Simulation summary

Mg6In2N [P4/mmm] | TM | volume: 19 Å³ per atom
LiRbNa₂Se₂ [P4mm, tetragonal] | DFT (PBEsol) | volume: 27 Å³ per atom
SeOF₂ [P1, triclinic] | optPBE-vdW | volume: 17 Å³ per atom [measured: SeOF2 (Pca21): volume 16.44 Å³/atom (diffraction)]
Ta2Pd3Ag [P4mm] | r2SCAN meta-GGA | volume: 16 Å³ per atom
WSSe [R3m, rhombohedral] | DFT-LDA | volume: 18 Å³ per atom
1:2 ordered perovskite Ba₃CaTa₂O₉ | DFT (PBEsol) | volume: 14 Å³ per atom
Y₂Pt₃Si [R3̄m, rhombohedral] | DFT (PBEsol) | volume: 18 Å³ per atom
ordered Mg₀.₅Cd₀.₅O [R3m, rhombohedral] | DFT (PBEsol) | volume: 14 Å³ per atom